Simulation summary

Compound	Space group	Theory	Average volume per atom [A^3/atom]	measured
cesium hafnium zirconium nitride CsHf2Zr3N6	P-3m1	r2SCAN meta-GGA	14	-
zinc beryllium selenide Zn3BeSe4	I-42m	r2SCAN+rVV10	21	-
In2SiO5	Pnnm	r2SCAN+rVV10	14	-
Be3SiPS2Cl3	Fmm2	r2SCAN+rVV10	18	-
Ba4Fe6O16Se	I-43m	r2SCAN+rVV10	18	-
BaTb2O4	C2/m	r2SCAN meta-GGA	16	-
Ca15PdO32	I4/mmm	r2SCAN meta-GGA	12	-
Ta9W	Cmmm	r2SCAN+rVV10	18	-
WTc2Ge	Fm-3m	r2SCAN meta-GGA	14	-
CdSb2O6	P2	r2SCAN+rVV10	12	-
thorium tin oxide Th2SnO5	P4/nmm	r2SCAN meta-GGA	16	-
RuSnIn14La16O48	P1	r2SCANh	14	-
SO3	P212121	SCAN	14	SO3 (Pna21): volume = 14.34 Å³/atom (diffraction)
GaSeBr	R3m	HSE06+D3	27	-
Mg2HfSn2Se8	P43	r2SCAN+rVV10	26	-
FeIrB2O6	R-3	r2SCAN+U	9	-